Simulation summary

compound  symmetry  case  theory  remark  result  experiment
Pb2BiTaO6  Pmm2  -  PW91  -  calculated minimum vertical band gap 1.648 eV  -
W2S3Te  Pmc21  uniaxially strained by -3.6% along [100]  PBE  doubtful  effective mass of electrons 0.47 m₀  -
simple cubic arsenic  -  -  PBEsol  -  cell volume per atom 19.6 Å3/atom  As (R-3m): volume 21.30 Å³/atom (4 K, diffraction)
Mn5FeSn2  Amm2  +2% strain along the [010] axis, no transverse cell relaxation  PBEsol  -  magnetic moment 1.22 μ_B/atom  -